DFT results

LAK gives half-Heusler MnNiSb a Mn spin magnetic moment m_s of 4.00 μ_B and a Ni spin magnetic moment m_s of 0.21 μ_B. Measurements on it find an ordered moment of 3.79 μB (for Mn, at 15 K, by polarised neutron scattering) and an ordered moment of 0.19 μB (for Ni, 15 K, polarized neutron scattering).

B3LYP gives MnB4 in P21/c a Mn spin magnetic moment m_s of 0.78 μ_B.

r2SCAN0 gives beta-MnS in F-43m a Mn spin magnetic moment m_s of 4.36 μ_B. Measurements on it find an ordered moment of 5 μB (β, for Mn, 4.7 K).

HSE predicts that Mn2SiO4 in Pnma has a Mn spin magnetic moment m_s of 4.26 μ_B. In experiments on Mn2SiO4 (Pnma), the ordered moment is 2.56 μB (tephroite, single crystal, for Mn, 20 K, M1 site, antiferromagnetic component, in applied magnetic field, polarized neutron diffraction).

r2SCAN+U gives NaMnF3 in Pnma a Mn spin magnetic moment m_s of 4.25 μ_B.

DFT-LDA gives Sm2Mn3Sb4S12 in C2/m (remark: 4f moments left out) a Mn spin magnetic moment m_s of 3.73 μ_B.

vdW-DF3-opt2 gives MnBr2 in P-3m1 a Mn spin magnetic moment m_s of 4.35 μ_B. In experiments on it, the ordered moment is 5 μB (CdI2 type, for Mn).

optB86b-vdW gives BaMn2P2 in I4/mmm a Mn spin magnetic moment m_s of 1.46 μ_B. In the lab, it shows an ordered moment of 4.2 μB (ThCr2Si2-type tetragonal, powder, for Mn, neutron diffraction).

PBE+D3 predicts that pyrite-type MnSe2 (remark: D3 may have made this false) has a Mn spin magnetic moment m_s of 2.77 μ_B. When it is measured, the ordered moment is 5 μB (cubic, for Mn, 4.2 K).

PBE+U predicts that Mn4Nb2O9 in P-3c1 has a Mn spin magnetic moment m_s of 4.22 μ_B. Experiment gives it an ordered moment of 5 μB (trigonal, for Mn, 4.2 K).

r2SCAN0 predicts that tetragonal Mn2Sb in P4/nmm has a Mn spin magnetic moment m_s of 4.69 μ_B. In the lab, it shows an ordered moment of 3.9 μB (Cu2Sb type, for Mn, Mn2 site, antiparallel to Mn1).

vdW-DF-cx gives half-Heusler MnIrSn a Mn spin magnetic moment m_s of 3.44 μ_B.

r2SCAN+D3 gives mullite-type BiMn2O5 a Mn spin magnetic moment m_s of 3.17 μ_B.

r²SCAN predicts that BaMn2Sb2 in I4/mmm has a Mn spin magnetic moment m_s of 4.15 μ_B. In the lab, BaMn2Sb2 (I4/mmm) shows an ordered moment of 3.83 μB (tetragonal ThCr2Si2-type, single crystal, for Mn, 6 K, single-crystal neutron diffraction).

rev-vdW-DF2 gives sursassite Mn2Al3Si3O11(OH)3 a Mn spin magnetic moment m_s of 4.15 μ_B.

MS2 predicts that B20 MnSi in P213 has a Mn spin magnetic moment m_s of 1.02 μ_B. Measurements on it find an ordered moment of 0.4 μB (B20, for Mn, approximate, helical ordered state).

r²SCAN gives Cu2MnIn in Fm-3m a Mn spin magnetic moment m_s of 3.98 μ_B.

HSE gives thortveitite-type Mn2P2O7 in C2/m a Mn spin magnetic moment m_s of 4.27 μ_B.

GGA-PBE predicts that Mn3Al2Si3O12 in Ia-3d has a Mn spin magnetic moment m_s of 4.25 μ_B.

revTPSS gives K2Mn(SO4)2·2H2O in P-1 a Mn spin magnetic moment m_s of 4.22 μ_B.

HSE predicts that FeB-type MnB in Pnma has a Mn spin magnetic moment m_s of 3.27 μ_B.

B3LYP predicts that Heusler Ru2MnSi in Fm-3m has a Mn spin magnetic moment m_s of 3.61 μ_B.

optB88-vdW gives cubic perovskite TlMnCl3 a Mn spin magnetic moment m_s of 4.22 μ_B. Measurements on TlMnCl3 (phase not stated) find an ordered moment of 4.7 μB (for Mn, 77 K).

HSE predicts that perovskite RbMnF3 in Pm-3m has a Mn spin magnetic moment m_s of 4.28 μ_B.

PBE0 gives alpha-Mn2O3 in Pbca a Mn spin magnetic moment m_s of 3.36 μ_B. Experiment gives it an ordered moment of 4.2 μB (for Mn, 2 K, neutron powder diffraction).

r²SCAN gives MnPSe3 in R-3 a Mn spin magnetic moment m_s of 4.40 μ_B. In the lab, it shows an ordered moment of 4.666 μB (layered rhombohedral, powder, for Mn, 15 K, neutron magnetic PDF).

r2SCANh predicts that BaMnO3 in P63mc has a Mn spin magnetic moment m_s of 2.49 μ_B. In experiments on BaMnO3 (hexagonal, P63/mmc), the ordered moment is 3 μB (for Mn, 1.8 K).

rVV10 predicts that CdCl2-type MnCl2 has a Mn spin magnetic moment m_s of 4.33 μ_B.

r2SCAN0 predicts that MnGeP2 in I-42d has a Mn spin magnetic moment m_s of 4.30 μ_B.

GGA-PBEsol gives Pb2MnO4 in P-421c a Mn spin magnetic moment m_s of 2.29 μ_B.

PBE+D3 predicts that spinel MnFe2O4 in Fd-3m (remark: D3 may have made this false) has a Mn spin magnetic moment m_s of 3.00 μ_B and a Fe spin magnetic moment m_s of 3.58 μ_B. Experiment gives MnFe2O4 (Fd-3m) an ordered moment of 4.6 μB (spinel, for Mn, 4.2 K, tetrahedral A-site average, about 81% Mn, rest Fe, neutron diffraction) and an ordered moment of 3.78 μB (spinel, for Fe, 300 K, octahedral B-site average, about 90% Fe, rest Mn, neutron diffraction).

MS2 gives Mn3Ta2O8 in I41/a a Mn spin magnetic moment m_s of 4.15 μ_B.